{"compound": "lithium tantalum oxide (LiTaO₃)", "space_group": "No. 167", "method": "r2SCAN meta-GGA", "volume [Å³ per atom]": 10.6, "measured": "LiTaO3 (R3c): volume 10.56 Å³/atom (diffraction)"}